[PET-OMat-S (machine-learned potential)] ZrTaNi2Au2Al2 (space group P3m1, No. 156): volume = 16.3 Å³ per atom
[MACE-MPA-0 (machine-learned potential)] Sn2HfGe3Se12 (space group P1) (remark: without LO-TO splitting): highest zone-center phonon = 263 cm⁻¹
[CAM-B3LYP] CsMg4SbP2 (space group P4/mmm, No. 123): volume = 27.9 Å³ per atom
[BEEF-vdW] CaZnGe (space group P63/mmc, No. 194): density of states within about 0.2 eV of the Fermi level = 0.189 states/eV per atom
[DFT (r2SCAN)] CaTiGe2O7 (space group C2, No. 5): formation energy = -2.58 eV per atom
[hybrid DFT (HSE06)] AgRu2Al3In (space group Amm2, No. 38): volume = 15.4 Å³ per atom
[DFT (PBEsol)] Ba4Ga6O12S (space group I-43m), on the lattice of Sr4Ga6O12S: electron effective mass = 0.42 electron masses
[DFT (r2SCAN)] Lu2BiO2 (space group I4/mmm, No. 139), at a pressure of 4 GPa: density of states within about 0.2 eV of the Fermi level = 0.106 states/eV per atom
[PBEsol+DMFT] SrCaNi2O4 (space group I4/mmm, No. 139): largest lasting moment of a d shell in the paramagnet = 1.785 μB, largest instantaneous moment of a d shell = 1.849 μB
[DFT (r2SCAN)] NiCoAl4 (space group P3m1, No. 156): density = 4.668 g/cm³, mean distance to the nearest neighbour = 2.501 Å, lattice constant a = 2.762 Å, lattice constant c = 12.15 Å, mean distance from the Co site to its 12 nearest neighbours = 2.610 Å
[TPSS] Ni2SnSb (space group P-6m2): volume = 16.9 Å³ per atom
[hybrid DFT (HSE06)] Na2TlNbO4 (space group I-42m), +2% biaxial strain in the (110) plane: calculated smallest direct gap = 4.701 eV, hole mass (harmonic mean over directions) = 2.385 m_e
[PET-OMat-S (machine-learned potential)] Ag2SnGeTe4 (space group Fmm2, No. 42): formation energy = -0.11 eV per atom
[DFT (r2SCAN)] Rb5AuO2Se (space group P4/mmm): shear modulus (Hill average) = 10.69 GPa, Young's modulus (Hill average) = 27.93 GPa, elastic constant C11 = 44.25 GPa, elastic constant C12 = 7.82 GPa, elastic constant C13 = 13.85 GPa
[HSEsol] Fe3Co4Pt3 (space group P3m1, No. 156): calculated band gap = 0.00 eV
[hybrid DFT (HSE06)] Pb5Hf3Ti2O15 (space group R3m, No. 160), at a pressure of 10 GPa: change in volume = -5.865 %
[DFT (PBEsol)] VRh2 (space group I4/mmm, No. 139): density of states within about 0.2 eV of the Fermi level = 1.166 states/eV per atom, mean Fermi velocity = 3.971 10⁵ m/s, shear modulus (Hill average) = 106.2 GPa, Young's modulus (Hill average) = 280.7 GPa, elastic constant C11 = 456.0 GPa, elastic constant C12 = 112.3 GPa
[DFT (PBEsol)] Ca2Nb2O7 (space group C2/m), +1% biaxial strain in the (001) plane: volume = 16.0 Å³ per atom; vs measured: unstrained Ca2Nb2O7 (Pna21): volume 12.72 Å³/atom (diffraction)
[DFT (r2SCAN)] LiC12, two-dimensional crystal: lattice constant a = 4.283 Å, mean distance to the nearest neighbour = 1.498 Å, height between the outermost atoms = 3.740 Å
[SevenNet-0 (machine-learned potential)] VAl2Mo2C5 (space group R3m, No. 160): lowest optical phonon at the zone centre (negative if imaginary) = -81.44 cm⁻¹
[mTASK] Cs2InBiI6 (space group R3, No. 146): hole mass (harmonic mean over directions) = 0.083 m_e
[SCAN+rVV10] Sr3Hf2S7 (space group I4/mmm, No. 139): electron effective mass = 0.26 electron masses
[DFT (r2SCAN)] Cu4Se (space group P-421c, No. 114) (remark: doubtful: it includes the strain energy of another functional's geometry): formation energy = 0.21 eV per atom
[vdW-DF2] CoNiPd4 (space group Amm2, No. 38), at the lattice parameters of IrNiPd4: magnetic moment = 0.68 μB per atom